According to DFT-PBEsol, ScSnIO₆ (space group P312, no. 149) has a K0 of 90 GPa.
According to hybrid DFT (HSE06), MgSrF₂ (space group R3̄m, no. 166) has a mean atomic volume of 19 Å³ per atom.
According to PET-MAD-S 1.6 (machine-learned potential), Pt₆Al₂B (space group Fm3̄m, no. 225) has a VRH shear modulus G of 42.79 GPa, a modulus of elasticity (Hill average) of 120.3 GPa, an elastic tensor component C11 of 308.9 GPa, an elastic tensor component C12 of 162.9 GPa, an elastic tensor component C44 of 29.47 GPa and a polycrystalline Poisson's ratio ν (Hill average) of 0.405.
According to r2SCAN+D3(BJ), Al₂GeO₅ (space group Cmcm, no. 63) has a calculated smallest direct gap of 4.949 eV.
At the DFT-PBEsol level, B₂NP (space group P3m1, no. 156) (external pressure of 8 GPa) shows a lowest optical phonon frequency at Γ (imaginary shown as negative) of 262.3 1/cm.
According to DFT (r2SCAN), Rb₄NbO₄ (space group C2/m, no. 12) has a mean atomic volume of 23 Å³ per atom.
According to DFT (r2SCAN), Zr₃GeO₈ (space group C2/m, no. 12) has a lowest optical phonon frequency at Γ (imaginary shown as negative) of 65.33 1/cm.
At the PET-OMat-S (machine-learned potential) level, RbBeCl₃ (space group Cmc2₁, no. 36) (+1.6% [001] uniaxial strain) shows an energy difference ΔE with respect to the unstrained lattice of 0.578 meV atom⁻¹ and a uniaxial stress (+ tensile, − compressive) of 0.394 GPa.
According to DFT (r2SCAN), GaSb-I (strained +2.25% in shear between [110] and [001]) (remark: without LO-TO splitting) has an ω_max(Γ) of 226 1/cm. In the lab, unstrained GaSb (zinc blende, F-43m) shows a highest zone-centre phonon of 225.6 cm⁻¹ (Raman scattering).
At the MACE-MPA-0 (machine-learned potential) level, NbNi₄ (space group I4/m, no. 87) shows a K0 of 208 GPa.
According to DFT (r2SCAN), SrMgScPt2 (space group I-4m2) (remark: without LO-TO splitting) has an ω_max(Γ) of 304 1/cm.
According to DFT (r2SCAN), LaPt₂As₂ (space group I4/mmm, no. 139) has a mean atomic volume of 20 Å³ per atom.
At the DFT (r2SCAN) level, LuTaN₂ (space group P6₃/mmc, no. 194) shows a lowest optical phonon frequency at Γ (imaginary shown as negative) of 86.76 1/cm.
At the PET-MAD-S 1.6 (machine-learned potential) level, Ta₂PtAg₃ (space group R3̄m, no. 166) shows a VRH shear modulus G of 65.54 GPa, a modulus of elasticity (Hill average) of 175.8 GPa, an elastic tensor component C11 of 283.3 GPa, an elastic tensor component C12 of 152.8 GPa, an elastic tensor component C13 of 126.7 GPa and an elastic tensor component C33 of 281.0 GPa.
At the DFT-PBEsol level, InAl₂P₂N (space group Imm2, no. 44) shows a lowest optical phonon frequency at Γ (imaginary shown as negative) of 121.6 1/cm.
At the vdW-DF3-opt2 level, SrMg₆In₂ (space group P4/mmm, no. 123) shows a density of states within about 0.2 eV of the Fermi energy of 0.421 states/eV per atom.
At the r2SCAN+D3(BJ)-ATM level, La₂O₃ (space group Pnma, no. 62) shows a one-third of the trace of the high-frequency dielectric tensor of 4.702 and a n∞ (orientational average) of 2.168. In experiments on La2O3 (P-3m1), the electronic permittivity is 4 (refractive index squared). In experiments on La2O3 (phase not stated), the refractive index is 1.88 (at 525 nm, approximate, for 500-550 nm).
At the PET-OMat-S (machine-learned potential) level, ordered Sc₀.₂Ga₀.₄Al₀.₄N (space group R3m, no. 160) (ε_biax = -0.5% in the (0001) plane) shows a mean atomic volume of 12 Å³ per atom.
At the DD-r2SCANH level, OF₂ (space group I4₁/amd, no. 141) (external pressure of 2 GPa) shows a calculated electronic band gap of 11.2 eV.
At the MS-B86bl level, VPd₂Pt (space group P4/mmm, no. 123) shows a mean atomic volume of 14 Å³ per atom.
At the vdW-DF2 level, AuAlTe₂ (space group I4̄2d, no. 122) (remark: without LO-TO splitting) shows an ω_max(Γ) of 271 1/cm.
According to r2SCAN+D4, LiIn2AsTe2 (space group I-4m2) (remark: without LO-TO splitting) has an ω_max(Γ) of 333 1/cm.
According to DFT-PBEsol, Li₃Sc₃Ag₃Al₂Ga (space group Imm2, no. 44) has a mean atomic volume of 16 Å³ per atom.
According to DFT (LDA), ordered MgS₀.₆Se₀.₄ (space group I4̄m2, no. 119) has an electron effective mass of 0.22 m₀.
According to DFT-PBEsol, Mg₄SnS₃Se₂ (space group Imm2, no. 44) has a VRH shear modulus G of 40.01 GPa, a modulus of elasticity (Hill average) of 100.2 GPa, a polycrystalline Poisson's ratio ν (Hill average) of 0.253, a longitudinal wave speed cL in a polycrystal of 5.560 km s⁻¹ and a transverse sound velocity vt of the polycrystalline aggregate of 3.200 km s⁻¹.
According to hybrid DFT (HSE06), V₄ZnC₂P (space group P6̄m2, no. 187) has a formation enthalpy of -0.7 eV per atom.
According to DFT (r2SCAN), ordered GdNiGe₀.₅Si₀.₅ (space group P6̄m2, no. 187) has a net magnetic moment μ of 2.4 μB per atom.
At the MACE-MPA-0 (machine-learned potential) level, LiFePb2O6 (space group R3) shows a K0 of 84 GPa.
At the DFT (LDA) level, InRh₂NiC (space group P4/mmm, no. 123) shows a mean atomic volume of 12 Å³ per atom.
At the hybrid DFT (HSE06) level, HfNb₃CN₃ (space group Pm3̄m, no. 221) shows a polycrystalline Poisson's ratio ν (Hill average) of 0.274, a longitudinal wave speed cL in a polycrystal of 7.541 km s⁻¹, a transverse sound velocity vt of the polycrystalline aggregate of 4.205 km s⁻¹ and a Debye temperature ΘD from the average sound velocity of 628.6 K.
According to PET-OMAD-S (machine-learned potential), Hf6O (space group P-31m) (on the lattice of Ti6O) has a lowest optical phonon frequency at Γ (imaginary shown as negative) of 93.71 1/cm.
According to GFN1-xTB (tight binding), ordered AlP₀.₅As₀.₅ (space group Pmc2₁, no. 26) (+1.5% [100] uniaxial strain) has an energy difference ΔE with respect to the unstrained lattice of 1.325 meV atom⁻¹ and a uniaxial stress (+ tensile, − compressive) of 1.305 GPa.